Computed values

PET-OMAD-S (machine-learned potential) predicts that monoclinic Pd2Pt2GeSi3 (Pm, no. 6) (biaxially strained by +1% in the (001) plane) has a volume of 15.2 Å³ per atom.

r²SCAN predicts that TiGe3O8 (C2/m) (+1% biaxial strain in the (010) plane) has a volume of 9.8 Å³ per atom.

MACE-MPA-0 (machine-learned potential) gives rhombohedral LuTlS2 (R-3m, no. 166) a volume of 25.5 Å³ per atom.

PBEsol gives Lu2Pd2Pb (P4/mbm) a volume of 20.9 Å³ per atom. In the lab, Lu2Pd2Pb (P4/mbm) shows a volume of 21.07 Å³/atom (diffraction).

PBE gives MgCr6Al2GaAs3 (P-6m2) (-1% biaxial strain in the (0001) plane) a volume of 13.9 Å³ per atom.

LDA predicts that monoclinic HfLi2O3 (C2/m, no. 12) (biaxially strained by +1% in the (001) plane) has a volume of 10.3 Å³ per atom.

PET-OMat-S (machine-learned potential) predicts that tetragonal FePt2Co (P4/mmm, no. 123) has a volume of 13.7 Å³ per atom.

GFN1-xTB (tight binding) gives tetragonal Ga7As6Sb (I-4m2, no. 119) a volume of 24.8 Å³ per atom.

PET-MAD-S 1.6 (machine-learned potential) predicts that orthorhombic Al2In (Immm, no. 71) has a volume of 19.3 Å³ per atom.

CHGNet 0.3.0 (machine-learned potential) predicts that rhombohedral SnTi2MnO6 (R3, no. 146) has a volume of 11.9 Å³ per atom.

LDA predicts that tetragonal MgSnO2 (P4mm, no. 99) has a volume of 16.7 Å³ per atom.

LDA predicts that orthorhombic Bi2Li2Se3S (Imm2, no. 44) has a volume of 22.5 Å³ per atom.

LDA predicts that tetragonal SnCuO2 (P4mm, no. 99) (remark: doubtful: it relaxed to a cell whose proportions differ from the given one's by over 8%) has a volume of 13.6 Å³ per atom.

PBE+D3(BJ) gives rhombohedral LaRbS2 (R-3m, no. 166) (ε_[0001] = +1.6%, uniaxial) a volume of 30.4 Å³ per atom. In experiments on unstrained LaRbS2 (R-3m), the volume is 30.54 Å³/atom (293 K, diffraction).

vdW-DF-cx predicts that K3Sb (P63/mmc) has a volume of 42.3 Å³ per atom. Experimentally, it has a volume of 42.02 Å³/atom (diffraction).

PBE gives tetragonal ZrHfGe2O8 (I-4m2, no. 119) a volume of 12.0 Å³ per atom.

MACE-MPA-0 (machine-learned potential) gives trigonal ordered Cd0.75Zn0.25Se (P3m1, no. 156) (biaxially strained by -2.25% in the (0001) plane) a volume of 27.7 Å³ per atom.

PET-OMAD-S (machine-learned potential) predicts that tetragonal NbZrPb2O6 (P4/mmm, no. 123) (ε_[001] = +1%, uniaxial) has a volume of 13.8 Å³ per atom.

LDA predicts that trigonal CuI (P-3m1, no. 164) has a volume of 24.8 Å³ per atom. Measurements on CuI (F-43m) find a volume of 27.74 Å³/atom (diffraction).

optB86b-vdW gives Sn (Pm-3m) a volume of 28.7 Å³ per atom. As measured, Sn (I41/amd) has a volume of 27.05 Å³/atom (diffraction).

PET-OMat-S (machine-learned potential) predicts that monoclinic ZnMnS2 (Cm, no. 8) (biaxially strained by +0.5% in the (001) plane) has a volume of 21.3 Å³ per atom.

PET-OMAD-S (machine-learned potential) gives monoclinic ordered Ta1.5Nb0.5O5 (Pm, no. 6) (biaxially strained by -3.6% in the (001) plane) a volume of 13.3 Å³ per atom.

MEAM (force field) gives monoclinic NiCo2Fe3 (P2/m, no. 10) (biaxially strained by -1% in the (100) plane) a volume of 11.5 Å³ per atom.

AM05 gives zinc-blende GaSb (F-43m) a volume of 29.3 Å³ per atom.